Computed values

[PBE] rhombohedral BaNi2(AsO4)2 (R-3, No. 148): largest local moment = 1.55 μ_B, μ_0M_s = 0.00 T, energy gain of the FM state over the most stable alternative spin configuration = -15 meV per magnetic atom [expt.: ordered moment = 2 μB (for Ni, 4.2 K, neutron diffraction)]
[r²SCAN] MnFeNi2 (P4/mmm): largest local moment = 3.64 μ_B, μ_0M_s = 2.04 T, absolute spin polarisation at the Fermi level = 64 %
[r²SCAN] monoclinic sodium ruthenium niobium oxide (Na2RuNbO6) (C2/m, No. 12): largest local moment = 1.42 μ_B, μ_0M_s = 0.00 T, absolute spin polarisation at the Fermi level = 0.0 %, energy gain of the FM state over the most stable alternative spin configuration = -143.6 meV per magnetic atom
[r2SCAN+U] orthorhombic nickel manganese technetium oxide (NiMnTcO4) (Imma, No. 74): largest local moment = 3.95 μ_B, μ_0M_s = 0.00 T, energy gain of the FM state over the most stable alternative spin configuration = -100 meV per magnetic atom